Simulation summary

At the GGA-PBEsol level, Cd2InGa3O8 [R-3m] (+2.4% biaxial strain in the (0001) plane) shows a lattice constant a of 6.280 Å, a unit-cell edge length c of 15.28 Å, a ρ_calc of 6.462 g/cm3, a mean nearest-neighbour distance of 2.066 Å, a shortest Cd nearest-neighbour distance of 2.180 Å and a longest Cd–neighbour distance in the first coordination sphere of 2.186 Å.
At the GGA-PBEsol level, ordered AlAs₀.₅Sb₀.₅ [P4̄m2, No. 115] (uniaxial [110] strain of +2%) shows a lattice constant a of 4.213 Å, a unit-cell edge length c of 5.879 Å, a ρ_calc of 3.990 g/cm3, a mean nearest-neighbour distance of 2.539 Å, a shortest Sb nearest-neighbour distance of 2.633 Å and a longest Sb–neighbour distance in the first coordination sphere of 2.633 Å.
According to GGA-PBEsol, Li2TaNbO6 [R-3] has a lattice constant a of 5.162 Å, a unit-cell edge length c of 13.72 Å, a ρ_calc of 6.037 g/cm3, a mean nearest-neighbour distance of 1.982 Å, a shortest Nb nearest-neighbour distance of 1.980 Å and a longest Nb–neighbour distance in the first coordination sphere of 1.980 Å.
According to rev-vdW-DF2, scacchite (MnCl2) [R-3m] (remark: not the ground state) has a lattice constant a of 3.661 Å, a unit-cell edge length c of 17.39 Å, a ρ_calc of 3.106 g/cm3, a mean nearest-neighbour distance of 2.530 Å and a shortest Mn nearest-neighbor distance of 2.530 Å. As measured, MnCl2 (R-3m) has a = 3.711, c = 17.59 Å (scacchite, rhombohedral) and a density of 2.98 g/cm³ (scacchite, specific gravity).
According to GGA-PBEsol, Ni₄Pt₃Fe₅ [Pm, No. 6] (+1.2% biaxial strain parallel to (001)) has a lattice constant a of 5.210 Å, a cell length b of 3.673 Å, a unit-cell edge length c of 8.084 Å, a ρ_calc of 12.40 g/cm3, a mean nearest-neighbour distance of 2.537 Å and a shortest Fe nearest-neighbour distance of 2.489 Å.
According to r2SCAN+D3(BJ), Si₂O₃H₂ [R3̄, No. 148] (uniaxial [0001] strain of +1.2%) has a lattice constant a of 8.833 Å, a unit-cell edge length c of 14.94 Å, a ρ_calc of 2.095 g/cm3, a mean nearest-neighbour distance of 1.526 Å, a shortest Si nearest-neighbour distance of 1.452 Å and a longest Si–neighbour distance in the first coordination sphere of 1.625 Å. In the lab, unstrained Si2O3H2 (R-3) shows a density of 1.88 g/cm³ (293 K). In the lab, unstrained Si2O3H2 (R-3) shows a = 9.131, c = 15.357 Å (diffraction).
At the PBE+U level, CrMoY₂O₇ [Imma, No. 74] shows a lattice constant a of 7.202 Å, a cell length b of 7.293 Å and a unit-cell edge length c of 10.22 Å.
According to r²SCAN, monoclinic SnK₂Cl₆ has a lattice constant a of 7.059 Å, a cell length b of 7.229 Å, a unit-cell edge length c of 12.18 Å, a ρ_calc of 2.668 g/cm3, a mean nearest-neighbour distance of 2.613 Å and a ∠(a, c) of the conventional cell of 124.9 deg. As measured, it has a = 6.983, b = 7.012 Å (40 K, neutron powder diffraction, on the paper's own axes). As measured, SnK2Cl6 (cubic, Fm-3m) has a density of 2.71 g/cm³.
According to r²SCAN, SnGeSi2O8 [C2] (+2% biaxial strain in the (010) plane) has a lattice constant a of 7.257 Å, a cell length b of 7.044 Å, a unit-cell edge length c of 7.327 Å, a ρ_calc of 3.330 g/cm3, a mean nearest-neighbour distance of 1.660 Å and a shortest Si nearest-neighbour distance of 1.622 Å.
According to GGA-PBEsol, ordered Nb₀.₅Ta₀.₅VSi₂ [Pmmm, No. 47] (at 8 gigapascals) has a lattice constant a of 3.308 Å, a cell length b of 4.343 Å, a unit-cell edge length c of 7.526 Å, a ρ_calc of 7.496 g/cm3, a mean nearest-neighbour distance of 2.482 Å and a shortest V nearest-neighbour distance of 2.457 Å.
According to GGA-PBE, Y3MnAu5 [R-3] has a lattice constant a of 8.552 Å and a unit-cell edge length c of 18.21 Å. Measurements on it find a = 8.49, c = 18.144 Å (293 K, diffraction).
At the PBE+D3(BJ) level, Mo4S7Se [P3m1] (at 1 GPa) shows a lattice constant a of 3.154 Å, a unit-cell edge length c of 24.00 Å, a ρ_calc of 5.518 g/cm3, a mean nearest-neighbour distance of 2.406 Å, a shortest Mo nearest-neighbour distance of 2.390 Å and a longest Mo–neighbour distance in the first coordination sphere of 2.512 Å.
According to r²SCAN, Nb₂Ta₂CN₃ [Cm, No. 8] (uniaxial [100] strain of -1.5%) has a lattice constant a of 10.24 Å, a cell length b of 3.133 Å, a unit-cell edge length c of 5.481 Å, a ρ_calc of 11.51 g/cm3, a mean nearest-neighbour distance of 2.155 Å and a shortest N nearest-neighbour distance of 2.166 Å.
According to GGA-PBEsol, ordered Ge₀.₈₁₂₅Si₀.₁₈₇₅ [P3m1, No. 156] has a lattice constant a of 3.967 Å, a unit-cell edge length c of 26.03 Å, a ρ_calc of 4.813 g/cm3 and a mean nearest-neighbour distance of 2.424 Å.
According to PBE+D3(BJ), WMoO2S2 [P-6m2] (+2% biaxial strain in the (0001) plane) has a lattice constant a of 3.028 Å, a ρ_calc of 7.045 g/cm3, a mean nearest-neighbour distance of 2.247 Å, a shortest S nearest-neighbour distance of 2.386 Å, a longest S–neighbour distance in the first coordination sphere of 2.386 Å and an out-of-plane strain ε⊥ for the (0001) orientation of -0.647 %.
According to GGA-PBEsol, Mo₂W [P3̄m1, No. 164] (uniaxial [0001] strain of -1.5%) has a lattice constant a of 4.460 Å, a unit-cell edge length c of 2.677 Å, a ρ_calc of 13.53 g/cm3, a mean nearest-neighbour distance of 2.677 Å, a shortest W nearest-neighbour distance of 2.677 Å and a longest W–neighbour distance in the first coordination sphere of 2.727 Å.